Simulation summary

SCAN gives TaWRu₃Co₃ (P4mm, no. 99) a density of states within about 0.2 eV of the Fermi level of 0.725 states/eV per atom.
PBEsol gives LaYTa2O8 (C2) (-0.8% biaxial strain in the (100) plane) a volume of 12.7 Å³/atom.
rev-vdW-DF2 gives orthorhombic SnF₂ (+1% uniaxial strain along [100]) a lattice constant a of 4.718 Å, a lattice constant b of 5.356 Å, a lattice constant c of 8.239 Å, a density of 4.999 g/cm³, a mean distance to the nearest neighbour of 2.146 Å and a shortest distance from Sn to its first shell of neighbours of 2.141 Å. Experiment gives SnF2 (P212121) a = 4.989, b = 5.139, c = 8.478 Å (diffraction, on the paper's own axes). Experiment gives unstrained SnF2 (monoclinic, C2/c) a density of 4.87 g/cm³ (293 K).
r²SCAN gives Pd5CoSi2Ge (Pm) a density of states within about 0.2 eV of the Fermi level of 0.433 states/eV per atom.
MS2 predicts that ordered AlAs₀.₈₇₅P₀.₁₂₅ (Pmm2, no. 25) (remark: doubtful: it includes the strain energy of another functional's geometry) has an energy of formation of -0.61 eV/atom.
MACE-MPA-0 (machine-learned potential) gives ordered Sr₀.₅Ca₀.₅CoO₂ (I4/mmm, no. 139) (+0.75% biaxial strain in the (110) plane) a volume of 13.2 Å³/atom.
PBE predicts that RbOH (Cmcm) (-1% biaxial strain in the (001) plane) has a mean electron mass of 0.47 m_e.
PBEsol predicts that Ta2Mo2S5Se3 (Pm) (remark: doubtful) has a density of states within about 0.4 eV of the Fermi level of 0.454 states/eV per atom.
LDA gives CuAu-I ordered InGaAs2 (P-4m2) (at 3 GPa) (remark: without LO-TO splitting) a top optical phonon of 262 cm-1.
PBE predicts that NbRu₂Al (P4/mmm, no. 123) has a density of states within about 0.2 eV of the Fermi level of 0.312 states/eV per atom.
r²SCAN predicts that CoNi2Fe3 (P3m1) has a net moment of 1.93 μB/atom.
r²SCAN predicts that CdAl₄O₇ (C2/c, no. 15) has a volume of 12.2 Å³/atom.
r²SCAN gives Ga₂Pb (P3̄m1, no. 164) a volume of 23.6 Å³/atom.
PBE+U predicts that Sr₃LaV₂O₉ (P6₃/mmc, no. 194) has an energy of formation of -3.02 eV/atom.
PBEsol gives NiCO₃ (R3̄c, no. 167) (-1% uniaxial strain along [11-20]) a largest spin moment on one atom of 1.506 μB, an energy relative to the unstrained cell of 0.703 meV/atom and a uniaxial stress, positive in tension of -2.384 GPa. Experiment gives NiCO3 (R-3c) an ordered moment of 1.9 μB (for Ni, at 4.5 K, by neutron diffraction, on a powder).
LDA predicts that ScYN2 (P4/mmm) has a volume of 12.6 Å³/atom.
SevenNet-0 (machine-learned potential) predicts that ordered Pb₂SnS₂Te₀.₅Se₀.₅ (Amm2, no. 38) (+1% biaxial strain in the (001) plane, other dimensions held) has an energy relative to the unstrained cell of 1.794 meV/atom and a mean in-plane stress, positive in tension of 0.950 GPa.
PBE predicts that AuInSeTe (R3m, no. 160) (+0.8% uniaxial strain along [0001]) has a lattice constant a of 4.531 Å, a lattice constant c of 21.87 Å, a density of 6.643 g/cm³, a mean distance to the nearest neighbour of 2.716 Å, a shortest distance from Au to its first shell of neighbours of 2.646 Å and a longest distance from Au to its first shell of neighbours of 2.646 Å.
PBE+D3(BJ) predicts that InSb₃Se₂Te₄ (Pm, no. 6) has an energy of formation of -0.22 eV/atom.
r²SCAN predicts that body-centered cubic Au has a volume of 17.7 Å³/atom. As measured, Au (Fm-3m) has a volume of 16.96 Å³/atom (diffraction).
HSE06@PBE predicts that ordered Mg₀.₅Zn₀.₅S₀.₂₅Se₀.₇₅ (Pm, no. 6) (on the lattice of Cd2Zn2SSe3) has a calculated smallest direct gap of 2.566 eV.
MACE-MPA-0 (machine-learned potential) predicts that Fe3Ni3AsP2 (Pm) has a volume of 11.4 Å³/atom.
PBE gives ordered K₀.₅Na₀.₅HTe (Pm, no. 6) (+3.6% uniaxial strain along [010], other dimensions held) a mean distance to the nearest neighbour of 2.170 Å, a shortest distance from Na to its first shell of neighbours of 3.178 Å and a longest distance from Na to its first shell of neighbours of 4.144 Å.
PBE+U predicts that KCoGe₃O₈ (C2, no. 5) has an energy of formation of -1.96 eV/atom.